First-principles data

crystal  space group  theory  volume per atom [Å³ per atom]  measured
MoAl5  P6_322  r2SCAN  15.1  volume = 15.43 Å³/atom (diffraction)
MgCdHg3S5  Imm2  CHGNet 0.3.0 (machine-learned potential)  26.2  -
2H-tungsten ditelluride  -  optB86b-vdW  25.5  -
HfZr3O8  I-42m  PBEsol  11.0  -
Sc2BiAlO6  R3  SevenNet-0 (machine-learned potential)  12.1  -
SrGeMoO6  P312  PET-OMat-S (machine-learned potential)  13.8  -
RbNaH2O2  Pm  PBE+D4  16.6  -
In4AlAs2P2Sb  C2  PET-OMAD-S (machine-learned potential)  26.9  -
Y2Al3GaN6  P1  PBEsol  12.5  -
Na2LiN3C3O3  Cm  MACE-MPA-0 (machine-learned potential)  14.3  -
barium hydride  Pnma  PET-OMat-S (machine-learned potential)  18.8  volume = 18.54 Å³/atom (diffraction)
AlB2-type YB2  P6/mmm  PET-OMat-S (machine-learned potential)  12.1  volume = 11.98 Å³/atom (diffraction)
K2La2Si3CO12  Pm  PBEsol  15.3  -
MgZnSnO4  Pmc21  PBE  11.9  -
BeCo2Si  Fm-3m  MACE-MPA-0 (machine-learned potential)  9.6  -
TiMoWReS8  Pmm2  PBE+D3(BJ)  17.1  -